[HSE06+D3] iodine(III) chloride (P-1), under an applied pressure of 4 GPa: lattice parameter along the a axis = 5.142 angstrom, unit cell dimension b = 5.421 angstrom, unit cell dimension c = 7.959 angstrom, mass density = 3.811 g/cm^3, average nearest-neighbour interatomic distance = 2.406 angstrom, shortest I–neighbor distance in the first coordination shell = 2.318 angstrom; vs observed: ICl3 (P-1): a = 5.48 Å (X-ray diffraction, on the paper's own axes); ICl3 (P-1) at ambient pressure: density = 3.203 g/cm³ (233 K)
[DFT-HSE06] AgCuGa2O4 (P-6m2): lattice parameter along the a axis = 2.989 angstrom, unit cell dimension c = 11.90 angstrom, mass density = 6.761 g/cm^3, average nearest-neighbour interatomic distance = 1.954 angstrom, shortest O–neighbor distance in the first coordination shell = 1.854 angstrom, longest O bond length in the first coordination shell = 2.096 angstrom
[r2SCAN+D3(BJ)] cesium sodium hydride CsNa2H3 (Immm): formation energy from the elements = -0.30 eV/atom
[rSCAN] strontium lanthanum gold phosphide SrLaAu2P2 (P-3m1): formation energy from the elements = -1.07 eV/atom
[DFT-r2SCAN] AlHfMgN4Sc (P2/m): formation energy from the elements = -1.62 eV/atom
[DFT (LDA)] intermetallic MgSn5 (R32): cell volume per atom = 24.9 Å3/atom
[DFT (LDA)] intermetallic PdGaIn4 (P4/mmm) (remark: doubtful): density of electronic states g(E) within roughly 0.2 eV on either side of the Fermi level = 0.326 states/eV per atom
[DFT-HSE06] intermetallic VZn2Al (C2/m): calculated energy band gap = 0.00 eV